First-principles data

Q: What does HSE give for Cs5FeO4 in P21/c, No. 14?
A: The theoretical minimum direct band gap is 3.00 eV.

Task: estimate the r²SCAN result for Sc2GeN in R-3m.
Answer: width of the energy range where the principal components of Re ε differ in sign 0.00 eV and mean ε2 over 800–2500 nm (interband only, no Drude term) 26

Q: What does r²SCAN+rVV10 give for C2H2N4O12 in P21/c, No. 14?
A: The cell volume per atom is 11 Å³/atom.
Experimentally, it has a volume of 11.43 Å³/atom (173 K, diffraction).

Q: What does r²SCAN+rVV10 give for C13H14O2 in P21, No. 4?
A: The E_form is -0.2 eV/atom.

Q: What does r²SCAN+rVV10 give for C8H24Cu5N34 in P-1?
A: The cell volume per atom is 10 Å³/atom.

Q: What does r²SCAN give for BaAg2Al2 in I4/mmm?
A: The Vzz at the Al nucleus is -0.94 ×10²¹ V/m², the ηQ(Al) is 0.00, the magnitude of e²qQ/h at the Al site is 3.32 MHz and the highest pure quadrupole resonance frequency of aluminum is 0.995 MHz.

Q: What does r²SCAN+rVV10 give for Mg2RhBi2 in I41/amd?
A: The optical dielectric constant (real part, 633 nm) is -5.1 and the ε2 at 633 nm is 21.

Task: estimate the r²SCAN result for Al5P3S3 in Pmm2, No. 25.
Answer: shortest Al–S bond length 2.18 angstrom and shortest Al–P bond length 2.35 angstrom

Q: What does r²SCAN give for Bi4(Te2O10)(IO3)2Cl2 in Cc, No. 9?
A: The average Bader volume of Bi is 18.2 Å3, the average Bader volume of Te is 8.6 Å3, the average Bader volume of I is 18.0 Å3, the average Bader volume of Cl is 29.7 Å3 and the average Bader volume of O is 15.1 Å3.

Task: estimate the r²SCAN result for La3RhPd2In3 in P-62m, No. 189.
Answer: Vzz at the Pd nucleus 14.3 ×10²¹ V/m², ηQ(Pd) 0.00, magnitude of e²qQ/h at the Pd site 228 MHz, highest pure quadrupole resonance frequency of palladium 68.3 MHz, Vzz at the In nucleus -3.32 ×10²¹ V/m² and ηQ(In) 0.84

Q: What does r²SCAN give for V2CoPd6 in Fmmm?
A: The resistivity–mean free path product along the worst axis is 15.3 ×10⁻¹⁶ Ω m² and the transport spin polarisation is -10 %.

Q: What does r²SCAN give for Y2Rh2Zn3 in C2/m, No. 12?
A: The average Bader volume of Y is 15.6 Å3, the average Bader volume of Rh is 22.8 Å3 and the average Bader volume of Zn is 17.0 Å3.